Formula; Symmetry; Case; Theory; Volume per atom [Å3/atom]; observed
MoBa₃O₆; P2₁/c, #14; no spin; r2SCAN; 16.2; -
stannite-type SnHgCu₂Te₄; -; -; r2SCAN; 30.3; -
BaNd4Se6; Cmcm; -; r2SCAN+rVV10; 29.1; -
CuNd₂Te₄; P2₁, #4; -; r2SCAN; 29.7; -
Ni₅Ta; Cmmm, #65; -; r2SCAN+rVV10; 11.4; -
ordered Mg₀.₅Hg₀.₅Se₀.₅S₀.₅; R3m, #160; -; r2SCAN+rVV10; 25.7; -
PbPd2O4; I41/a; -; r2SCAN; 12.2; -
La4Mg3Ir2; P2/m; -; r2SCAN; 28.0; -
Sb₂₄BAs₇S₄₈; Cm, #8; -; r2SCAN; 25.4; -
ordered Hg₀.₂₅Cd₀.₇₅Se; Pmn2₁, #31; -; r2SCAN+rVV10; 28.6; -
Ti4Fe4Si7; I4/mmm; -; r2SCAN; 12.9; -
Fe₃Ta₂Ge; P6₃/mmc, #194; -; r2SCAN+rVV10; 13.5; -
germanium diselenide; P-3m1, #164; -; vdW-DF3-opt2; 22.7; -
Eu2ZnSn3; P63/mmc; -; r2SCAN; 28.6; -
Zn₂GeS₄; I-42m, #121; -; HSE06; 21.7; -
Rh₃Ge₇; Im-3m, #229; -; r2SCAN; 16.4; -
Ga₃In₂P₃Te₃; Cm, #8; -; HSE06; 27.1; -
Al₉Pt₄Sc₁₁; Cmmm, #65; -; r2SCAN; 19.0; -
ZrScN₂; P4/mmm, #123; -; r2SCAN+rVV10; 11.6; -
LaSeS₅; P1, #1; -; r2SCAN+rVV10; 25.7; -
Al₁₁Ba; I4₁/amd, #141; -; r2SCAN; 18.9; -
NiWO4; P2/c; -; HSE06; 10.7; volume = 10.65 Å³/atom (diffraction)
t-barium tetrafluorostannate; -; -; HSE06+D3; 16.8; -
Al₂HfGe; I-4m2, #119; -; r2SCAN; 16.7; -